At the LDA level, S1 Se1 Y1 [Pmmm] (1 + 1 superlattice) (remark: doubtful: it includes the strain energy of another functional's geometry) shows a heat of formation of -1.73 eV per atom.
At the r2SCAN level, NaCaSb [F-43m] shows a heat of formation of -0.95 eV per atom.
At the PET-MAD-S 1.6 (machine-learned potential) level, Ca1 Ga3 Li1 [I$\bar{4}$m2] shows a heat of formation of -0.48 eV per atom.
At the PBEsol level, TaNbV4 [F-43m] shows a heat of formation of -0.07 eV per atom.
According to r2SCAN, Na1 Rh1 Se2 [R$\bar{3}$m] has a heat of formation of -0.83 eV per atom.
According to PET-MAD-S 1.6 (machine-learned potential), Zr2HfTiSi4 [Pm] (1 + 1 superlattice) has a heat of formation of -0.89 eV per atom.
At the r2SCAN level, Ag2 Al3 Cu1 Mo1 W1 [Pm] (2 + 2 superlattice) shows a heat of formation of 0.19 eV per atom.
According to r2SCAN, Sc6In2CN [P4/mmm] (1 + 1 superlattice) has a heat of formation of -1.08 eV per atom.
At the PBEsol level, Al1 La1 Se2 [Pm] shows a heat of formation of -1.39 eV per atom.
According to RPA@r2SCAN, Ag2 As1 Ca1 P1 Sr1 [P3m1] (1 + 1 superlattice) has a heat of formation of -0.82 eV per atom.
According to r2SCAN, Co1 Ge4 La2 Pd1 Si2 [P4mm] (2 + 2 superlattice) has a heat of formation of -0.64 eV per atom.
According to PBEsol, Sn2 Ta3 Zr1 [Fmm2] has a heat of formation of 0.06 eV per atom.
At the LDA level, Ba2ZrNbO6 [P4/mmm] (1 + 1 superlattice) (remark: doubtful: it includes the strain energy of another functional's geometry) shows a heat of formation of -3.44 eV per atom.
According to r2SCAN, D03 Fe$_{3}$Al (remark: doubtful: it includes the strain energy of another functional's geometry) has a heat of formation of -0.13 eV per atom. Experiment gives it a formation enthalpy of -78 kJ/mol (assessed experimental data).
According to MACE-MPA-0 (machine-learned potential), Ga1 Ir1 V6 [Pm$\bar{3}$] (1 + 1 superlattice) has a heat of formation of -0.35 eV per atom.
At the PBEsol level, Mg2Pd3Au3 [P21/m] (2 + 2 superlattice) shows a heat of formation of -0.46 eV per atom.
According to LDA, Co2 Cu1 Fe3 Ir2 [P4/mmm] (2 + 2 superlattice) (remark: doubtful: it includes the strain energy of another functional's geometry) has a heat of formation of 0.08 eV per atom.
At the PBEsol level, Ag2 Al1 Cl6 Fe1 I2 [P1] (2 + 2 superlattice) shows a heat of formation of -0.84 eV per atom.
According to SevenNet-l3i5 (machine-learned potential), Br4 Li2 Mn1 [Cmmm] has a heat of formation of -1.32 eV per atom.
At the r2SCAN level, Zr2Nb2AlGa [P4mm] (1 + 1 superlattice) shows a heat of formation of -0.42 eV per atom.
At the PBEsol level, N1 Ti1 [P$\bar{6}$2m] shows a heat of formation of -1.48 eV per atom. When N1 Ti1 (Fm-3m) is measured, the formation enthalpy is -338.1 kJ/mol (298 K).
According to HSE06, Ag2 Fr1 K1 Te2 [P$\bar{3}$m1] has a heat of formation of -0.76 eV per atom.
At the HSE06 level, IrPtSi2 [Pmc21] (1 + 1 superlattice) shows a heat of formation of -0.90 eV per atom.
According to PET-OMat-S (machine-learned potential), Co2 Si2 Zr1 [I4/mmm] has a heat of formation of -0.80 eV per atom.
At the LDA level, Mo6MgCd [Pm-3] (1 + 1 superlattice) (remark: doubtful: it includes the strain energy of another functional's geometry) shows a heat of formation of 0.32 eV per atom.
At the RPA@r2SCAN level, 3R-CuAlO$_{2}$ shows a heat of formation of -2.38 eV per atom.
At the r2SCAN level, A15 Mo$_{3}$Ge [Pm$\bar{3}$n] shows a heat of formation of -0.16 eV per atom. Experimentally, it has a formation enthalpy of -21 kJ/mol.
At the PBEsol level, Al1 Sc1 Zr1 [P3m1] (4 + 4 superlattice) shows a heat of formation of -0.35 eV per atom.
According to LDA, F4 K1 La1 [P4/mmm] has a heat of formation of -3.93 eV per atom.
At the TM level, C2 Cu3 Ni3 [R32] (1 + 1 superlattice) (remark: doubtful: it includes the strain energy of another functional's geometry) shows a heat of formation of 0.29 eV per atom.
At the LDA level, Ge1 Ni2 Si1 Y1 [P4/nmm] (1 + 1 superlattice) (remark: doubtful: it includes the strain energy of another functional's geometry) shows a heat of formation of -0.80 eV per atom.
At the HSE06 level, tetragonal Mo2B [I4/mcm] shows a heat of formation of -0.34 eV per atom. Measurements on it find a formation enthalpy of -25.5 kcal/mol (298 K).